Crystal; Space group; Case; Theory; Remark; ω_max(Γ) [cm^-1]; measured
Hf-Ti-Nb-Au compound HfTiNbAu; P4mm, #99; -; SOGGA11; without LO-TO splitting; 226; -
BeS (beryllium sulfide); P3̄m1, #164; -2% isotropic strain within the (0001) plane; rVV10; without LO-TO splitting; 616; -
NiSiO3; R-3; on the lattice of NiGeO3; DFT (PBEsol); without LO-TO splitting; 670; -
half-Heusler TiPdGe; -; -0.75% isotropic strain within the (110) plane; PET-OMat-S (machine-learned potential); without LO-TO splitting; 249; -
hcp Fe; -; -; DFT (r2SCAN); without LO-TO splitting; 337; -
Ru-Ni compound RuNi₈; I4/mmm, #139; -; DFT (PBEsol); without LO-TO splitting; 281; -
HgGaCl (mercury gallium chloride); P3m1, #156; -; r²SCAN+rVV10; without LO-TO splitting; 141; -
Ca₂AgAs (calcium silver arsenide); Fm3̄m, #225; -; DFT (PBEsol); without LO-TO splitting; 187; -
La₂FeAlO₆ (lanthanum iron aluminum oxide); I4/m, #87; +3% isotropic strain within the (001) plane; SevenNet-0 (machine-learned potential); "not the ground state; without LO-TO splitting"; 682; -
MgCd₂Se₃ (magnesium cadmium selenide); P3m1, #156; -; DFT (r2SCAN); without LO-TO splitting; 316; -
Zr-Ti-Fe compound Zr₂TiFe₃; R3̄m, #166; -; DFT (PBEsol); without LO-TO splitting; 340; -
rhombohedral graphite (C); R-3m; -; BEEF-vdW; "doubtful: it relaxed to a cell whose proportions differ from the given one's by over 8%; without LO-TO splitting"; 1560; C (diamond, Fd-3m): highest zone-centre phonon 1332 cm⁻¹ (single crystal, T2g, Raman)
Zn-Cu compound Zn₅Cu₄; I4/mmm, #139; pressurized to 8 GPa; DFT (r2SCAN); without LO-TO splitting; 227; -
CuPN2; I-42d; -; DFT (PBEsol); without LO-TO splitting; 980; -
NbAgCo3Ni; R3m; -; hybrid DFT (HSE06); "doubtful: the cells may be in different spin or electronic states, so their differences needn't come from the stated change; without LO-TO splitting"; 354; -
Hf₂TiSe₃Te₃; P3m1, #156; pressurized to 0.5 GPa; r²SCAN+D3(BJ); without LO-TO splitting; 273; -
ordered ZnS₀.₇₅Te₀.₂₅; Amm2, #38; -; PET-MAD-S 1.6 (machine-learned potential); without LO-TO splitting; 303; -
PtCo2; Cmcm; -; DFT (PBEsol); without LO-TO splitting; 258; -
V2Pt; Fmmm; -; DFT (r2SCAN); without LO-TO splitting; 303; -
Hf₂GeN; P6₃/mmc, #194; -; DFT (PBEsol); without LO-TO splitting; 548; -
Mg-Sc-Pd-Ni compound MgScPdNi; F4̄3m, #216; -; vdW-DF-cx; without LO-TO splitting; 303; -
SiO2; C2; +1.5% uniaxial strain along [100], other dimensions held; DFT (r2SCAN); without LO-TO splitting; 1196; unstrained SiO2 (rutile (stishovite), P42/mnm): highest zone-centre phonon 967 cm⁻¹ (Raman scattering)
Ta-Rh compound Ta₅Rh; P4/mmm, #123; +1% isotropic strain within the (001) plane; PET-OMat-S (machine-learned potential); without LO-TO splitting; 175; -
Ru-Al compound RuAl₂; I4/mmm, #139; ε_[001] = +0.75%, uniaxial; DFT (PBEsol); without LO-TO splitting; 445; -